## Al3As2BSb2 [Cmm2]
r2SCAN meta-GGA results
V/N: 23.4 Å³/atom

## PdPt2Sb2 [R-3m]
r2SCAN meta-GGA results
V/N: 19.9 Å³/atom

## CsAuO [Cmcm]
HSE06 hybrid DFT results
V/N: 32.0 Å³/atom
observed: CsAuO (I4/mmm): volume = 26.54 Å³/atom (diffraction)

## MoPtAgAl [F-43m]
DFT-LDA results
V/N: 15.0 Å³/atom

## Zn3Pb5S8 [Pm]
HSE06 hybrid DFT results
V/N: 27.1 Å³/atom

## In4PbPd6Sn [C2/m]
HSE06 hybrid DFT results
V/N: 18.1 Å³/atom

## PtSi4 [Ccce]
MS-B86bl results
V/N: 15.1 Å³/atom

## CoTa2O6 (cobalt tantalate) [P42/mnm]
DFT (PBEsol) results
V/N: 11.3 Å³/atom
observed: volume = 11.43 Å³/atom (diffraction)

## Ag2F6Pt [P-3m1]
rev-vdW-DF2 results
V/N: 13.3 Å³/atom

## Al9NiRu2Ta4 [P4mm], (001)-plane biaxial strain: -4.5%
r2SCAN+SOC results
V/N: 14.7 Å³/atom

## La2Cu2AlInGa4 [Pmm2], -1.5% biaxial strain in the (100) plane
r2SCAN meta-GGA results
V/N: 19.5 Å³/atom

## BaMnO8S2 [R-3]
DFT (PBEsol) results
V/N: 12.9 Å³/atom

## ordered Hg0.6Zn0.4S [R3m], (11-20)-plane biaxial strain: -1%
r2SCAN meta-GGA results
V/N: 23.1 Å³/atom

## Mo2Se8TiW [P3m1]
rVV10 results
V/N: 21.7 Å³/atom

## C26H10N4S4 [P-1]
rVV10 results
V/N: 11.6 Å³/atom
observed: volume = 12.22 Å³/atom (298 K, diffraction)

## CoGd6Te2 [P-62m], -3% uniaxial deformation along [0001]
DFT (PBEsol) results
V/N: 25.4 Å³/atom